Computed values

rhombohedral Hf₂Nb₃ in R3̄m, wavelength: 633, thickness: 10 by GGA-PBE -> lowest principal plasma energy 4.45 eV, power reflection coefficient at 633 nm 53 %, localized surface plasmon resonance quality factor −ε1/ε2 at 633 nm 0.25, CIELAB lightness 77, CIELAB red–green component 0.00, b* component in CIE L*a*b* color space -1
MgGa2Te4 in I-42m by r2SCAN+rVV10 -> ρ 5.05 g/cm^3, decomposition energy ΔEd (compound minus competing phases) 19 meV per atom, crystal binding energy relative to isolated atoms 3.11 eV per atom
rhombohedral K₃Au₃As₂ in R3̄m by an optimally tuned hybrid (PBE-based) -> SR exact-exchange weight from optimal tuning 24.1 %, second central moment of the Wannier function used in the tuning procedure 3.91 Å²
trigonal Al₂ZrTe₄Cl₂ in P3̄m1 by r2SCAN+D4 -> V/N 32.2 Å³ per atom
tetragonal lithium amide (LiNH₂) in I4̄ by r2SCAN+D3 -> ρ 1.26 g/cm^3, decomposition energy ΔEd (compound minus competing phases) -79 meV per atom [experiment: density 1.18 g/cm³ (tetragonal)]
rock-salt potassium chloride by PBEsol's bands and phonons, by Fröhlich's formula -> Fröhlich polaron coupling constant (electron or hole, whichever is larger) 8.3
WO2I2 in Imm2 by r2SCAN+D4 -> V/N 24.8 Å³ per atom
tetragonal SnMoO₂F₄ in P4̄2₁m by r²SCAN -> total magnetic moment per atom 0.00 μB/atom
rhombohedral Li₅Ca₄MgAs₅ in R3m by r2SCAN+rVV10 -> low-frequency dielectric constant 19.1
orthorhombic Ta₂Nb₃ in Fmmm, wavelength: 827, thickness: 10 by r2SCAN, for the best-conducting or the mean polarisation -> lowest plasmon excitation energy (polarization-averaged or polarized along the best-conducting direction) 13.70 eV
cubic RaBa in Pm3̄m by isotropic Eliashberg theory in r2SCAN -> r2SCAN superconducting transition temperature from isotropic Eliashberg theory 0.0 K
SrICl in Pnma by HSE06 -> calculated bandgap energy 4.79 eV
monoclinic Li₂MgBr₄ in Pc by r²SCAN -> maximum electromechanical coupling coefficient k_t² 6.8 %, largest d33 over all crystal orientations 15.9 pC/N, highest longitudinal piezoelectric stress constant 0.26 C/m², highest e31,f of a substrate-clamped film 0.19 C/m², highest longitudinal piezoelectric g constant 340.0 mV m/N, maximum energy harvesting figure of merit e31,f²/ε 0.9 GPa
trigonal SrCa₂Bi₂ in P3̄m1 by GGA-PBEsol -> V/N 36.8 Å³ per atom
monoclinic CsLi₂(OH)₃ in P2₁/m by r²SCAN -> high-frequency dielectric constant ε∞ 2.55, minimum optical vibrational frequency 55 cm⁻¹, highest optical phonon frequency for q → 0 including the nonanalytic term 3822 cm⁻¹, frequency of Li vibrating in phase with its periodic images 445 cm⁻¹
tetragonal lithium auride (LiAu) in I4₁/amd by r²SCAN -> total magnetic moment per atom 0.00 μB/atom
orthorhombic BaBiS₂I in P2₁2₁2₁ by r²SCAN -> V/N 33.7 Å³ per atom
triclinic Hg₈Sb₃O₄F₁₅ in P1̄ by r²SCAN -> V/N 18.4 Å³ per atom
orthorhombic Sr₂CdAs₂ in Cmc2₁, element: Sr by PET-OMAD, harmonic (on a structure that the potential relaxed and DFT didn't) -> lowest zone-center optical phonon frequency (MLIP, imaginary shown as negative) 66 cm⁻¹, highest Γ-point phonon frequency without LO-TO splitting (machine-learning potential) 185 cm⁻¹, phonon ω_min over cell-doubling q (ML potential, < 0 if imaginary) 31 cm⁻¹, MLIP minimum phonon frequency ω_min (negative if imaginary, otherwise 0) 0 cm⁻¹, upper limit of the phonon spectrum predicted by an ML potential 203 cm⁻¹, mean phonon frequency ⟨ω⟩ (MLIP) 118 cm⁻¹
orthorhombic CaPtSn in Pnma by r2SCAN+rVV10 -> total magnetic moment per atom 0.00 μB/atom
rhombohedral NaIrS₂ in R3̄m, temperature: 300 by r²SCAN -> max. principal κL (300 K, BTE, r2SCAN) 16.39 W m-1 K-1, r2SCAN-BTE orientationally averaged lattice thermal conductivity at 300 K in the isotopically pure limit 11.71 W m-1 K-1, fractional four-phonon contribution to the inverse lifetime of heat-carrying phonons at 300 K from Boltzmann transport theory at the r2SCAN level 13 %, Λ at κ_cum/κL = 0.5 (r2SCAN phonon BTE, 300 K) 54.9 nm
hexagonal CaRhCuZn₃ in P6̄m2 by r²SCAN -> r2SCAN resistivity of a square wire of width 8 nm at 300 K 17.7 micro-ohm cm
rhombohedral Mo₃Te₄ in R3̄ by r2SCAN+rVV10 -> total magnetic moment per atom 0.00 μB/atom
orthorhombic La₃BS₆ in Cmc2₁ by r²SCAN (remark: without LO-TO splitting) -> highest optical phonon frequency at Γ 586 cm⁻¹
rhombohedral nitrogen oxide trifluoride (NOF₃) in R3m by r2SCAN+D4 -> total magnetic moment per atom 0.00 μB/atom
NaIO3 in Pnma by r2SCAN+rVV10 -> V/N 14.3 Å³ per atom [experiment: volume 14.94 Å³/atom (diffraction)]
Zn2SeS3 in P21 by r²SCAN -> V/N 18.4 Å³ per atom
cubic Lu₄N₃ in Pm3̄m by r²SCAN -> bandwidth of hyperbolic dispersion 0.00 eV, lowest principal plasma energy 3.32 eV, localized surface plasmon resonance quality factor −ε1/ε2 at 633 nm 0.00
hexagonal Rb₂HgZnP₂ in P6̄m2 by r2SCAN+rVV10 -> total magnetic moment per atom 0.00 μB/atom
Li2RhIr in Pnma by r2SCAN+rVV10 -> plasma frequency anisotropy (ωp,max − ωp,min) 8.72 eV
orthorhombic ThPo₂ in Pnma by r²SCAN -> total magnetic moment per atom 0.00 μB/atom
hexagonal AcAlS₃ in P6₃/mmc by r²SCAN -> ΔEf -1.79 eV per atom